Calculated properties

crystal; space group; case; theory; remark; result; experiment
CdZnO2 (cadmium zinc oxide); P4/mmm; -; RPBE; -; V/N 12.3 Å3/atom; -
MgSn2GeO4; Cm; -; rev-vdW-DF2; -; ΔHf -1.54 eV/atom; -
titania (anatase); -; -; PET-OMAD-S (machine-learned potential); -; lowest zone-center optical phonon frequency (negative if imaginary) 124.6 cm-1; -
Hf2GeSiO8; I-4; -; GGA-PBE; -; ΔHf -2.80 eV/atom; -
GeSiO4; P2_1; -; r2SCAN meta-GGA; without LO-TO splitting; maximum zone-center phonon frequency (no LO-TO splitting) 1161 cm-1; -
AuLi2AsS4; P-42m; -; GGA-PBEsol; without LO-TO splitting; maximum zone-center phonon frequency (no LO-TO splitting) 379 cm-1; -
NbMoV2O8 (niobium molybdenum vanadium oxide); Pmmm; ε_biax = +1.6% in the (001) plane; GGA-PBEsol; -; "electronic DOS in a window of about ±0.4 eV centered on the Fermi energy 0.557 states/eV per atom; spin polarization around the Fermi energy 58.77 %; maximum spin magnetic moment on a single atom 1.554 μ_B"; -
Y-Re-Fe compound YRe2Fe10; Immm; -; GGA-PBE; -; ΔHf -0.04 eV/atom; -
Mg2PBr; R3m; lattice fixed to that of Mg2PI; PBE+D3(BJ); -; bulk modulus B 12 GPa; -
Ag-Cd-Al compound Ag5CdAl2; Pmm2; -; PET-OMAD-S (machine-learned potential); -; "G_Hill 35.56 GPa; Young's modulus (Voigt–Reuss–Hill average) 95.65 GPa"; -
Sn2CGe; Pm; -; MACE-MPA-0 (machine-learned potential); -; V/N 20.3 Å3/atom; -
Mg3Zn2O5; R-3m; -; r2SCAN+D3(BJ); -; ΔHf -2.45 eV/atom; -
cubic K2TeCl6; Fm-3m; -; GGA-PBE; -; reciprocal of the direction-averaged inverse hole effective mass 1.775 m₀; -
Ti3GeO8; P3m1; ε_biax = -1% in the (11-20) plane; GGA-PBEsol; -; "elastic strain energy 1.513 meV atom⁻¹; half-trace of the in-plane stress tensor (compression negative) -0.922 GPa"; -
MnFe3N; P4/mmm; -; GGA-PBEsol; -; "lattice constant a 3.746 Å; length of lattice vector c 3.660 Å; calculated density 7.645 g/cm3; avg. NN distance rNN 2.005 Å"; -
rhombohedral LAO; R-3c; uniaxial strain ε = +0.75% along [11-20]; GGA-PBE; doubtful; reciprocal of the direction-averaged inverse hole effective mass 1.579 m₀; -
Ru-Ir-Co compound Ru3Ir2Co; C2/m; ε_biax = -1% in the (100) plane; GGA-PBEsol; -; "electronic DOS in a window of about ±0.2 eV centered on the Fermi energy 1.007 states/eV per atom; spin polarization around the Fermi energy 0.69 %; elastic strain energy 5.865 meV atom⁻¹; half-trace of the in-plane stress tensor (compression negative) -7.310 GPa"; -
SbGaN2; P-4m2; -; GGA-PBE; without LO-TO splitting; maximum zone-center phonon frequency (no LO-TO splitting) 490 cm-1; -
ZrHf2TiSi4 (zirconium hafnium titanium silicide); Pmm2; -; GGA-PBE; -; V/N 17.2 Å3/atom; -
TiP (titanium monophosphide); Fm-3m; initial symmetry C2/m; r2SCAN meta-GGA; -; theoretical band gap 0.00 eV; -
trigonal selenium; -; uniaxial strain ε = +1% along [11-20]; r2SCAN+D3(BJ); -; electron band mass 0.22 m₀; -
SnGe (tin germanide); Imm2; uniaxial strain ε = +1% along [010]; r2SCAN meta-GGA; -; V/N 29.0 Å3/atom; -
Mn3FeSi4 (manganese iron silicide); R3; sheared by +3% between the [0001] and [11-20] axes; revPBE; -; "electronic DOS in a window of about ±0.2 eV centered on the Fermi energy 1.107 states/eV per atom; elastic strain energy 3.965 meV atom⁻¹; τ_shear 3.693 GPa"; -
Bi2Te3 (bismuth(III) telluride); -; 2D sheet; HSE06 hybrid DFT; -; E_vac − E_CBM 4.18 eV; -
NaAlTe2 (sodium aluminum telluride); I4/mcm; uniaxial strain ε = +1.5% along [100]; GGA-PBEsol; -; electron band mass 0.28 m₀; -
orthorhombic ruthenium diboride; -; uniaxial strain ε = -2.4% along [100]; r2SCAN meta-GGA; -; V/N 8.8 Å3/atom; unstrained RuB2 (Pmmn): volume 8.97 Å³/atom (diffraction)
Co (cobalt); Fm-3m; ε_biax = +1.2% in the (001) plane; EAM (force field); -; "elastic strain energy 2.374 meV atom⁻¹; half-trace of the in-plane stress tensor (compression negative) 2.696 GPa"; -
Sr2MnFeO6 (strontium manganese iron oxide); P4/mmm; (001) plane strained biaxially by +1.5%, remaining dimensions unchanged; SevenNet-l3i5 (machine-learned potential); -; "elastic strain energy 3.987 meV atom⁻¹; half-trace of the in-plane stress tensor (compression negative) 3.554 GPa"; -
SnO2 (stannic oxide); P4_2/nmc; -; optB88-vdW; -; theoretical band gap 0.65 eV; SnO2 (P42/mnm): band gap 3.5 eV (approximate)
ZnSnO3; R32; -; GGA-PBEsol; -; "C13 111.1 GPa; C33 246.6 GPa; C44 52.95 GPa; Poisson's ratio νH in the Hill approximation 0.351; vL (polycrystal) 6.040 km s⁻¹; S-wave velocity of the polycrystalline material 2.894 km s⁻¹"; -
HfTiTe6 (hafnium titanium telluride); -; 2D sheet; GGA-PBEsol; doubtful; work function 4.88 eV; -
MgZn6O7; Imm2; -; DFT-LDA; -; reciprocal of the direction-averaged inverse hole effective mass 0.588 m₀; -